When tetragonal Hf2MoCo6Al3 (#123) (+3.6% biaxial strain in the (001) plane) is calculated with PBEsol, the volume is 13.4 Å³ per atom.
When tetragonal AgCu2AsSe4 (#121) is calculated with PBEsol, the volume is 22.2 Å³ per atom.
We ran PBEsol on tetragonal ordered Cs0.25Rb0.25K0.5SrBi (#107) and found that its volume is 46.1 Å³ per atom.
We ran r2SCAN on 2H-ScCuO2 (P63/mmc) (+1.5% uniaxial strain along [0001]) and found that its volume is 12.9 Å³ per atom. In experiments on unstrained ScCuO2 (P63/mmc), the volume is 12.78 Å³/atom (200 K, diffraction).
We ran PBEsol on rhombohedral Ti3CoS6 (#148) and found that its volume is 15.6 Å³ per atom.
We ran PBEsol on orthorhombic CrRhNi2 (#22) (remark: doubtful: it relaxed to a cell whose proportions differ from the given one's by over 8%) and found that its volume is 11.4 Å³ per atom.
We ran PBEsol on tetragonal Nb5Te4 (#87) (-1% biaxial strain in the (001) plane) and found that its volume is 21.0 Å³ per atom. Experimentally, unstrained Nb5Te4 (I4/m) has a volume of 21.63 Å³/atom (diffraction).
We ran SevenNet-l3i5 (machine-learned potential) on tetragonal Cd2HgSe3 (#139) and found that its volume is 24.1 Å³ per atom.
We ran r2SCAN on trigonal CoAuCuBi3 (#164) (-1.6% biaxial strain in the (11-20) plane) and found that its volume is 21.5 Å³ per atom.
When orthorhombic carbon monoxide (#62) is calculated with BEEF-vdW, the volume is 22.7 Å³ per atom.
When rhombohedral Mn2MoN (#166) is calculated with N12 (remark: not the ground state), the volume is 10.7 Å³ per atom.
When hexagonal RuCo5 (#189) is calculated with r²SCAN+rVV10 (remark: doubtful), the volume is 11.2 Å³ per atom.
When Na2PdI6 (R-3) is calculated with r²SCAN+D3(BJ), the volume is 34.5 Å³ per atom.
We ran OFR2 on AuCu3 (Pmm2) and found that its volume is 13.0 Å³ per atom. Measurements on AuCu3 (Pm-3m) find a volume of 13.08 Å³/atom (diffraction).
We ran PBEsol on orthorhombic LaTiAgN (#63) and found that its volume is 17.6 Å³ per atom.
We ran HSE06 on hexagonal ordered Hf0.5Zr0.5B2 (#191) (-3% biaxial strain in the (10-10) plane) and found that its volume is 9.5 Å³ per atom.
We ran PBEsol on rhombohedral SrNbSb2 (#166) and found that its volume is 26.9 Å³ per atom.
When tetragonal TiPd2 (#139) is calculated with OFR2, the volume is 15.0 Å³ per atom.
When trigonal Eu2MgH6 (#164) is calculated with MACE-MPA-0 (machine-learned potential), the volume is 11.3 Å³ per atom.
We ran rVV10 on AgH4C2N3O2 (P21/c) and found that its volume is 10.9 Å³ per atom.
We ran PBEsol on cubic perovskite TlNiF3 (#221) (remark: not the ground state) and found that its volume is 13.5 Å³ per atom.
When rhombohedral Ga2Al5As7 (#160) is calculated with PET-OMat-S (machine-learned potential), the volume is 23.6 Å³ per atom.
We ran PET-OMat-S (machine-learned potential) on rhombohedral VMnCo4Ga2 (#166) (R-3m order with 100% unlike pairs) and found that its volume is 11.8 Å³ per atom.
When tetragonal Be2Hg3SSe4 (#119) is calculated with optPBE-vdW, the volume is 24.3 Å³ per atom.